| compound | symmetry | system | theory | result | lab value |
|---|---|---|---|---|---|
| Sr2Ta2O7 (strontium pyrotantalate) | Cmc2_1, orthorhombic | - | r2SCAN+rVV10 | formation enthalpy -3.4 eV per atom | - |
| Cu (copper) | - | (111) surface plane | the study of adsorption in HSE06+D4 (starting from r2SCAN+rVV10's structures) | HSE06-D4 E_ad of H -0.35 eV; HSE06-D4 E_ad of Cl -1.36 eV; ΔE_H* − ΔE_Cl* at the HSE06-D4 level 1.01 eV | - |
| Lu (lutecium) | P6_3/mmc, hexagonal | compare: elements | DFT (LDA) | DFT-LDA atomic volume 25.98 Å^3/atom; LDA-calculated formation enthalpy ΔH_f at 0 K 0.000 eV per atom; highest LDA on-site magnetic moment 0.00 μ_B | volume = 29.69 Å³/atom (diffraction) |
| BaTm2O4 | Cmcm | - | DFT (r2SCAN) | formation enthalpy -3.6 eV per atom | - |
| Pb4Sn11WTe16 | I4/mmm | - | r2SCAN+rVV10 | theoretical density 7.10 g/cm3; formation energy with respect to competing phases 103 meV/atom; cohesion energy 3.31 eV per atom; DOS at the Fermi level 0.19 per eV per atom | - |
| C3Ta2Zr | P-3m1, trigonal | - | r2SCAN, for its lowest face | surface energy γ 1.73 J m-2; work function 3.36 eV | - |
| lanthanum stannate pyrochlore | - | - | hybrid DFT (HSE06) | computed smallest valence-to-conduction band separation at the same k-point 4.40 eV | optical gap = 3.93 eV (cubic, hydrothermal powder, 13 nm crystallites, from absorption edge, UV-vis diffuse reflectance) |
| Sr16BiSc15O40 | Cm | - | DFT (r2SCAN) | theoretical density 4.59 g/cm3; formation energy with respect to competing phases 87 meV/atom; cohesion energy 6.16 eV per atom | - |